DFT results

* GaAlN2 [P3m1], neutral Ga monovacancy (V_Ga), 36-atom host supercell: r²SCAN largest single-site spin moment (m_max) 0.255 μ_B
* In2GaAsSb2(010) [Imm2], slab thickness = 13.5 Å: GGA-PBE surface energy per unit area 0.38 J m-2
* gallium antimonide, neutral Ga self-interstitial (Ga_i), supercell size: 32 atoms, chemical potential limit: Sb-rich: PET-MAD-S 1.6 (machine-learned potential) E_f 2.24 eV
* Hg4ZnS5(11-20) [R3m], slab thickness = 6.2 Å: GGA-PBE calculated E_gap 1.08 eV
* tetragonal zirconia(100), slab thickness = 10.9 Å: GGA-PBE (remark: doubtful: the cells may differ in a second way, such as a distortion that only some of them made, so their differences needn't come from the stated change) EA 2.35 eV [experimental value: ZrO2 (phase not stated): electron affinity = 2.5 eV]
* TiTe2 [Fd-3m], (001) surface, 8.1 Å film: GGA-PBEsol nearest-neighbor distance averaged over all atoms 2.681 angstrom, extent of the slab's atomic coordinates along the surface normal 5.877 angstrom, minimum interatomic distance 2.634 angstrom
* germanium(111), H-terminated 10.0 Å slab: GGA-PBEsol ionisation energy 4.48 eV
* TiMo7N8 [P3m1]: r²SCAN DOS within ~0.4 eV of EF 0.437 states/eV per atom
* Y2ScInN4(100) [I-4m2], slab thickness = 4.8 Å: GGA-PBE nearest-neighbor distance averaged over all atoms 2.235 angstrom, extent of the slab's atomic coordinates along the surface normal 2.787 angstrom, minimum interatomic distance 2.101 angstrom
* NbWSe2Te2 [P-6m2], Sb substituting for Te, 12.5% Sb: PBE+D3(BJ) DOS within ~0.4 eV of EF 0.438 states/eV per atom
* LiNbO3-type zinc metastannate, substitutional Al on the Sn site (Al_Sn), substituted fraction x = 1/8: GGA-PBE (remark: doubtful: the moment doesn't fit the electron count, so bands are partly filled on this k-mesh) net spin magnetic moment per cell 0.899 μ_B, largest single-site spin moment (m_max) 0.076 μ_B
* Cu2GaAlO4 [C2/m], substitutional Cd on the Al site (Cd_Al), +2.4% biaxial strain in the (10-10) plane, 1/4 doping: HSE06+D3(BJ)-ATM calculated widest band gap in the vicinity of the Fermi level 1.691 eV, calculated energy gap between occupied and unoccupied states 0.000 eV, net spin magnetic moment per cell 1 μ_B, largest single-site spin moment (m_max) 0.188 μ_B [experimental value: undoped CuAl0.5Ga0.5O2 (alloy, R-3m): band gap = 2.84 eV (optical absorption)]
* Zr3Si3N8 [R3], neutral N monovacancy (V_N) (next to 2 Si), 28-atom host supercell: HSE06@PBE (remark: doubtful) calculated widest band gap in the vicinity of the Fermi level 0.870 eV
* Si5C3Sn2 [Imm2]: GGA-PBE (remark: doubtful: it includes the strain energy of another functional's geometry) formation energy per atom 0.75 eV atom⁻¹
* BaMg2N2 [P2/m], (110) surface, 5.4 Å film: r2SCAN+D4 ionisation energy 2.29 eV
* boron phosphide [P63/mmc], two-dimensional structure, 3L: LDA (VWN) (remark: doubtful: the gap is so narrow that the bands may be crossed or inverted) calculated minimum direct band gap 0.110 eV [experimental value: BP (F-43m): smallest direct gap = 4.25 eV (film, photo- and electroreflectance)]
* galena (PbS) [Fm-3m]: PET-MAD-S 1.6 (machine-learned potential) atomic volume 26.8 Å³ per atom [experimental value: volume = 25.98 Å³/atom (200 K, diffraction)]
* rock-salt calcium telluride(110), slab thickness = 20.0 Å: GGA-PBEsol surface energy per unit area 0.69 J m-2
* Co3O4 [Fd-3m]: GGA-PBE calculated widest band gap in the vicinity of the Fermi level 0.336 eV, calculated energy gap between occupied and unoccupied states 0.336 eV
* HfGeSi4N8 [I-4]: LDA (remark: doubtful: it includes the strain energy of another functional's geometry) excess enthalpy over a mechanical mixture of I-42d GeSi2N4 and I-42d HfSi2N4 78.78 meV per atom
* Li2AlGaTe4 [I-4]: GGA-PBEsol longitudinal sound speed in the polycrystalline material 3.247 km/s, isotropic aggregate VS 1.679 km/s, Debye temperature from elastic wave velocities 181.2 K
* CuNiTe2 [P-3m1]: GGA-PBE bulk modulus K 86 GPa
* TiTa2N3 [I4/mmm]: LDA DOS within ~0.2 eV of EF 0.428 states/eV per atom
* double perovskite La2CoRuO6: GGA-PBE total magnetic moment per atom 0.50 μB/atom